First-principles data

According to r2SCAN+rVV10, the (110) surface of Ag2MgSiTe4 in I-4 has a specific surface energy of 0.5 J m⁻².
According to r²SCAN, α-Mg2V2O7 in P21/c has a rigidity modulus of 57 GPa and a modulus of elasticity of 143 GPa.
At the HSE06 level, AgCuZnSiTe4 in I-4 shows a calculated lowest direct bandgap of 0.99 eV.
At the PBEsol level, a (101) slab of La4Al3O10 in I4/mmm shows a specific surface energy of 1.4 J m⁻².
At the r²SCAN level, a (105) slab of Mn3Co4Ge in I4/mmm shows a specific surface energy of 2.3 J m⁻².
At the PBEsol, with the gap widened to HSE06's level, SnS2 in R-3m shows an ion-clamped dielectric constant (Eg increased to the HSE06 value) of 6.3 and a static dielectric constant with the band gap corrected to the HSE06 value of 13.1.
At the r²SCAN level, CrB-type YGe in Cmcm shows a ratio of the second-largest to the largest principal plasma energy of 0.53, a solar-weighted absorptance of a planar surface of 52 %, a visible light transmittance of a film 10 nm thick of 31.4 %, a plasmonic FOM (−Re ε/Im ε) at 555 nm of 0.00, a spectral reflectance at 555 nm of 41 % and a variation of reflectance R with polarisation at 555 nm of 13 points.
According to Meep, on r2SCAN, LiPd6In8 in R-3 has an extinction ratio of the wire-grid polariser at a wavelength of 365 nm of 22.3 dB and a transmission of the wire grid at 365 nm of 66 %.
According to HSE06, zinc-blende CdTe in F-43m (temperature: 300) has a κL,c (300 K, BTE, HSE06) of 6.80 W/(m K). Experiment gives it a thermal conductivity of 7.5 W/(m K) (300 K).
At the Boltzmann equation in r2SCAN+U level, CuMg4O2(AsO4)2 in P-1 (remark: without scattering by spins) shows a maximum-to-minimum directional phonon thermal conductivity ratio at 300 K from r²SCAN+U of 1.95, a lattice thermal conductivity along the least conductive direction at 300 K (r2SCAN+U) of 4.44 W/(m K) and a κl,avg (300 K, phonon BTE, r2SCAN+U) of 6.91 W/(m K).
According to r2SCAN+rVV10, CaB2C6 in Fmm2 has a rigidity modulus of 89 GPa and a modulus of elasticity of 221 GPa.
According to Boltzmann equation in r2SCAN, lapieite (CuNiSbS3) has a coherence fraction κC/(κP + κC) at 300 K from r2SCAN BTE calculations of 5.16 %, a κL,max/κL,min at 300 K (r2SCAN, BTE) of 1.76, a κ_lat along the lowest-conductivity axis (T = 300 K, BTE, r²SCAN) of 2.19 W/(m K), a ⟨Γ/ω⟩ (phonon BTE, r2SCAN, 300 K) of 1.84 % and an avg. lattice thermal conductivity (LTC) at 300 K with the r2SCAN meta-GGA of 2.79 W/(m K).